hexagonal NiSe: theory against experiment

Density: calculated: r2SCAN+rVV10 7.19 g/cm³; rev-vdW-DF2 7.483 g/cm³; GGA-PBEsol 7.755 g/cm³; r²SCAN 7.08 g/cm³; GGA-PBE 7.38 g/cm³; LDA 7.987 g/cm³ | lab: 7.2 g/cm³ (hexagonal, 298 K)
Volume: calculated: PET-OMat-S (machine-learned potential) 15.39 Å³/atom; r²SCAN 15.2 Å³/atom; optB88-vdW 15.64 Å³/atom; GGA-PBE 15.49 Å³/atom; PW91 15.93 Å³/atom; r2SCAN+rVV10 15.9 Å³/atom; vdW-DF-cx 15.4 Å³/atom; SevenNet-l3i5 (machine-learned potential) 15.4 Å³/atom; rSCAN 15.14 Å³/atom; LDA 14.32 Å³/atom; GGA-PBEsol 14.73 Å³/atom; PET-MAD-S 1.6 (machine-learned potential) 15.11 Å³/atom; SOGGA 14.53 Å³/atom; LAK 16.08 Å³/atom | lab: 15.51 Å³/atom (diffraction)
Lattice constant c: calculated: LDA 5.041 Å; GGA-PBE 5.22 Å; rev-vdW-DF2 5.197 Å; GGA-PBEsol 5.105 Å; r²SCAN 5.262 Å | lab: 5.33 Å (β, NiAs type); 5.356 Å (NiAs type, 293 K, X-ray powder diffraction); 5.3 Å (NiAs type)
Lattice constant a: calculated: GGA-PBEsol 3.651 Å; LDA 3.621 Å; GGA-PBE 3.702 Å; r²SCAN 3.652 Å; rev-vdW-DF2 3.684 Å | lab: 3.661 Å (NiAs type, 293 K, X-ray powder diffraction); 3.66 Å (NiAs type)